DFT results

PBE0 gives Al2AsSb [R3m] (-2% biaxial strain in the (11-20) plane) a computed band gap E<sub>g</sub> of 1.67 eV.

GW (G₀W₀@PBE) gives zinc-blende ZnS a computed band gap E<sub>g</sub> of 3.39 eV. In the lab, it shows a band gap of 3.54 eV (zincblende, 300 K, direct).

DFT (PBE) gives Al<sub>6</sub>TaTi [P4/mmm] a computed band gap E<sub>g</sub> of 0.00 eV.

HSE06 hybrid DFT gives WTeCrMoO<sub>12</sub> [P4] (remark: doubtful: the step to a band edge, which was taken from another method's bands, may not hold here) a computed band gap E<sub>g</sub> of 1.32 eV.

r2SCANh predicts that CoLi<sub>2</sub>Cl<sub>4</sub> [Cmmm] (+1% strain applied along the [010] axis) (remark: doubtful: the cells may differ in a second way, such as a distortion that only some of them made, so their differences needn't come from the stated change) has a computed band gap E<sub>g</sub> of 2.51 eV.

r2SCAN+D4 gives ordered Mg<sub>0.2</sub>Zn<sub>0.8</sub>O [C2/m] a computed band gap E<sub>g</sub> of 2.14 eV. When Mg0.2Zn0.8O (wurtzite, P63mc) is measured, the band gap is 3.58 eV (film, 300 K, UV-Vis transmittance and reflectance).

DFT-LDA gives Ti2C [Fd-3m] (-0.8% biaxial strain in the (110) plane) a computed band gap E<sub>g</sub> of 0.00 eV.

HSE06@PBE gives Sn5S3Se7 [Cm] (+2.25% shear strain between [010] and [100]) a computed band gap E<sub>g</sub> of 1.19 eV.

rSCAN predicts that Ba2SnTiO6 [Amm2] has a computed band gap E<sub>g</sub> of 2.84 eV.

PBE+U gives VNbO4 [Cmmm] (spins alternating (001) planes) a computed band gap E<sub>g</sub> of 0.00 eV.

DFT (PBE) gives PrZn5 [P6/mmm] a computed band gap E<sub>g</sub> of 0.00 eV.

HSE06@PBE predicts that SnPbCs<sub>2</sub>Cl<sub>6</sub> [P4/mmm] (remark: doubtful: differences from other cells or methods may come from unequal k-meshes, smearings or other settings) has a computed band gap E<sub>g</sub> of 2.00 eV.

MS2 predicts that Pd<sub>3</sub>PtSiGe<sub>3</sub> [Pm] ((001) in-plane biaxial strain of +2%, no out-of-plane cell relaxation) has a computed band gap E<sub>g</sub> of 0.00 eV.

r2SCAN+D3(BJ) predicts that CaRb<sub>2</sub>H<sub>2</sub>Cl<sub>2</sub> [P4/mmm] has a computed band gap E<sub>g</sub> of 4.19 eV.

PBE+SOC predicts that GeTeO4 [Cmmm] (at 10 GPa) has a computed band gap E<sub>g</sub> of 0.34 eV.

DFT (PBEsol) predicts that cubic TiSrO<sub>3</sub> [Pm-3m] (+2% strain applied along the [110] axis) has a computed band gap E<sub>g</sub> of 1.73 eV. Experimentally, unstrained TiSrO3 (perovskite, Pm-3m) has a band gap of 3.25 eV (indirect).